Simulation summary

tetragonal MgCdGe2P4 (I-4) / r2SCAN, on the structure from r2SCANh, of the electrons alone, at long wavelengths / refractive index n (r2SCAN) 3.075 / r2SCAN birefringence 0.040
orthorhombic SmRuH4 (Cmcm) / HSE06+D3 / crystal density 7.88 g/cc / decomposition energy (negative if stable) -119 meV/atom
tetragonal LaNbSi (P4/nmm) / r2SCAN+rVV10 / net spin moment 0.00 μB/atom
tetragonal Mn2Fe5Al (I4/mmm), (112) surface plane / r²SCAN / surface energy γ 2.34 J m-2
LiMg3Pb2 (Pn-3m) / r²SCAN / V/N 26.2 Å^3/atom
trigonal MnPtTeO6 (P-31c) / r2SCAN+U / rigidity modulus 63 GPa / modulus of elasticity 163 GPa
trigonal Y2ZrN3 (P-3m1), (10-12) surface plane / GGA-PBEsol / vacuum work function 2.08 eV
monoclinic lithium chromium pyrophosphate (LiCrP2O7) (C2) / r2SCAN+U / maximum on-site magnetic moment 2.43 μB / saturation magnetic polarisation Js 0.00 T / min(E_non-FM) − EFM -1 meV per magnetic atom
Sm2Dy3Ga4 (P21/c) / anisotropic Eliashberg theory in r2SCAN / anisotropic Migdal–Eliashberg critical temperature Tc (r²SCAN, SOC-corrected where applicable) 0.9 K
double perovskite NaLa2TaO6 / r2SCAN+rVV10 / ΔHf -3.42 eV per atom
orthorhombic Dy3CS2 (Immm) / r²SCAN / crystal density 7.97 g/cc / decomposition energy (negative if stable) 10 meV/atom / density of states at the Fermi energy 0.24 per eV per atom
tetragonal AgInGeS4 (I-4), (101) surface plane / r2SCAN+rVV10 (remark: may be polar) / surface energy γ 0.64 J m-2
tetragonal Sm5Ir2Bi (I4/mcm) / r²SCAN / crystal density 10.24 g/cc / decomposition energy (negative if stable) 26 meV/atom / density of states at the Fermi energy 0.74 per eV per atom
monticellite (CaMgSiO4) (Pnma) / Boltzmann equation in r2SCAN / off-diagonal fraction κOD/κL at 300 K (BTE, r2SCAN) 6.22 % / r2SCAN Boltzmann-transport lattice thermal conductivity anisotropy (highest/lowest direction) at 300 K 1.52 / minimum over directions of the lattice thermal conductivity κl at 300 K from r2SCAN Boltzmann transport 5.09 W/(m K) / mean fractional phonon linewidth ⟨Γ/ω⟩ at T = 300 K from r²SCAN 1.5 % / Tr(κL)/3 at 300 K from DFT (r2SCAN) and the Boltzmann transport equation 6.84 W/(m K) [expt.: thermal conductivity 3.31 W/(m K) (polycrystal, 98.3% dense, 308 K, steady state on a machined disk)]
monoclinic BaAg(SO4)2 (C2/m) / r2SCAN, with HSE06's ε∞ / ω_max(Γ) with LO–TO splitting 1263 cm-1
orthorhombic ScInN2 (Pna2_1) / r2SCAN with independent particles and HSE06's gap, where absorption reaches 1 per μm (remark: by direct transitions alone, 0.46 eV above the indirect gap) / E(α = 1 μm⁻¹) 3.52 eV
tetragonal trimanganese silicide (Mn3Si) (I4/mmm) / r²SCAN / crystal density 6.66 g/cc / decomposition energy (negative if stable) -31 meV/atom / E_coh 3.87 eV per atom / density of states at the Fermi energy 0.40 per eV per atom [expt.: Mn3Si (low temperature form, Fm-3m): density 6.71 g/cm³ (pycnometry)]
monoclinic Mn3CoB4 (Pm) / r²SCAN / hyperbolic bandwidth 0.00 eV / metric chroma (C*) 6 / L* value 80 / redness (a*) 0.00 / color coordinate b* 6 / minimum plasma frequency over polarization directions 2.61 eV
hexagonal Hf2Mn3Ge (P6_3/mmc) / r²SCAN / bulk elastic modulus 98 GPa
tetragonal NaPb4S5 (I4/m) / r2SCAN+rVV10 / ΔHf -0.73 eV per atom
Y7Cu2Te2 (Imm2), (010) surface / r2SCAN+rVV10 / surface energy γ 0.99 J m-2
MnPt (P4/mmm) / r²SCAN / V/N 14.7 Å^3/atom [expt.: volume 14.66 Å³/atom (diffraction)]
monoclinic strontium aluminate (SrAl2O4) (P2_1/c) / HSE / theoretical electronic band gap 6.14 eV [expt.: SrAl2O4 (P21): optical gap 6.5 eV (onset of fundamental absorption in VUV spectra)]
Ba3ThSe7 (Imm2), (110) surface / r2SCAN+rVV10 / surface energy γ 0.61 J m-2
rhombohedral bismuth ferrite, gap: G0W0, wavelength: 193, thickness: 500 / r2SCAN with independent particles and G0W0's gap, where absorption reaches 1 per μm (remark: by direct transitions alone, 0.14 eV above the indirect gap) / E(α = 1 μm⁻¹) 2.99 eV
orthorhombic Mn2FeO5 (Cmcm) / r2SCAN+rVV10 / crystal density 4.74 g/cc / decomposition energy (negative if stable) 64 meV/atom / E_coh 5.17 eV per atom / density of states at the Fermi energy 0.19 per eV per atom
tetragonal Mn2Ga5 (P4/mbm) / r2SCAN, with independent particles / film k at 365 nm 2.86 / film refractive index at 365 nm 3.00
Rb2Zn3O4 (C2/c) / an optimally tuned hybrid (PBE-based, with a spin-orbit correction) / offset of the lowest direct gap above the band gap, calculated with the optimally tuned hybrid 0.00 eV
elpasolite K2NaInF6 / r²SCAN / bulk elastic modulus 46 GPa
rhombohedral arsenic triselenide (As2Se3) (R-3m) / r2SCAN+D4 / net spin moment 0.00 μB/atom
Na2Ba3 (I4/mmm) / r2SCAN+rVV10 / rigidity modulus 5 GPa / modulus of elasticity 12 GPa
lautite (CuAsS) / r²SCAN / V/N 19.3 Å^3/atom [expt.: volume 19.37 Å³/atom (diffraction)]